First-principles data

Within isotropic Eliashberg theory in PBEsol, tantalum digermanide [#180] is found to have a superconducting temperature by isotropic Eliashberg theory of 1.8 K. Experiment gives it a superconducting temperature of 1.93 K (C40, bulk specimen).

GeP3 [R-3m] was studied in isotropic Eliashberg theory in PBEsol, where its superconducting temperature by isotropic Eliashberg theory equals 0.3 K.

Ti2Cu2SiP [Pmc21] was studied in isotropic Eliashberg theory in PBEsol, where its superconducting temperature by isotropic Eliashberg theory equals 0.0 K.

copper(II) sulfide [#8] was studied in isotropic Eliashberg theory in PBEsol, where its superconducting temperature by isotropic Eliashberg theory equals 0.0 K. In experiments on CuS (CuS type (hexagonal), P63/mmc), the superconducting temperature is 1.62 K.

LuHg₃ [#63] was studied in isotropic Eliashberg theory in PBEsol, where its superconducting temperature by isotropic Eliashberg theory equals 0.7 K.

Within isotropic Eliashberg theory in PBEsol, α-thorium disilicide is found to have a superconducting temperature by isotropic Eliashberg theory of 3.0 K. When ThSi2 (I41/amd) is measured, the superconducting temperature is 3.2 K.

Within isotropic Eliashberg theory in PBEsol, ordered Li₂Ge₀.₅Si₀.₅ [#160] is found to have a superconducting temperature by isotropic Eliashberg theory of 0.0 K.

TiIn [P4/mmm] was studied in isotropic Eliashberg theory in PBEsol, where its superconducting temperature by isotropic Eliashberg theory equals 0.0 K.

Within isotropic Eliashberg theory in PBEsol, SrTaN₂ [#194] is found to have a superconducting temperature by isotropic Eliashberg theory of 9.1 K.

LiGe [#123] was studied in isotropic Eliashberg theory in PBEsol, where its superconducting temperature by isotropic Eliashberg theory equals 3.8 K.

Within isotropic Eliashberg theory in r²SCAN, SrAlSi [#187] is found to have a superconducting temperature by isotropic Eliashberg theory of 4.8 K. As measured, SrAlSi (phase not stated) has a superconducting temperature of 5.1 K.

Within isotropic Eliashberg theory in PBEsol, Ba₂PtAu [#38] is found to have a superconducting temperature by isotropic Eliashberg theory of 0.0 K.

Zr₂RhH₂ [#139] was studied in isotropic Eliashberg theory in PBEsol, where its superconducting temperature by isotropic Eliashberg theory equals 3.6 K.

Within isotropic Eliashberg theory in PBEsol, BaPdHg [#194] is found to have a superconducting temperature by isotropic Eliashberg theory of 0.0 K.

cubic Laves phase lanthanum dialuminide was studied in isotropic Eliashberg theory in PBEsol, where its superconducting temperature by isotropic Eliashberg theory equals 2.9 K. When it is measured, the superconducting temperature is 3.23 K.

Within isotropic Eliashberg theory in PBEsol, LuSn₂ [#63] is found to have a superconducting temperature by isotropic Eliashberg theory of 0.3 K.

Cu2TlGa5 [P4/nmm] was studied in isotropic Eliashberg theory in r²SCAN, where its superconducting temperature by isotropic Eliashberg theory equals 2.5 K.

Ta2Nb [Fmmm] was studied in isotropic Eliashberg theory in PBEsol, where its superconducting temperature by isotropic Eliashberg theory equals 9.7 K.

Within isotropic Eliashberg theory in PBEsol, gallium(I) bromide [#164] is found to have a superconducting temperature by isotropic Eliashberg theory of 1.5 K.

AcRhH₃ [#221] was studied in isotropic Eliashberg theory in PBEsol, where its superconducting temperature by isotropic Eliashberg theory equals 2.9 K.

HfAs [#225] was studied in isotropic Eliashberg theory in r²SCAN, where its superconducting temperature by isotropic Eliashberg theory equals 6.9 K.

Nb₂BN [#63] was studied in isotropic Eliashberg theory in PBEsol, where its superconducting temperature by isotropic Eliashberg theory equals 1.7 K.

LiHg₂ [#191] was studied in isotropic Eliashberg theory in PBEsol, where its superconducting temperature by isotropic Eliashberg theory equals 2.8 K.

PtTe [R-3m] was studied in isotropic Eliashberg theory in PBEsol, where its superconducting temperature by isotropic Eliashberg theory equals 0.4 K. When it is measured, the superconducting temperature is 0.57 K (by resistivity, susceptibility and heat capacity, on single crystals).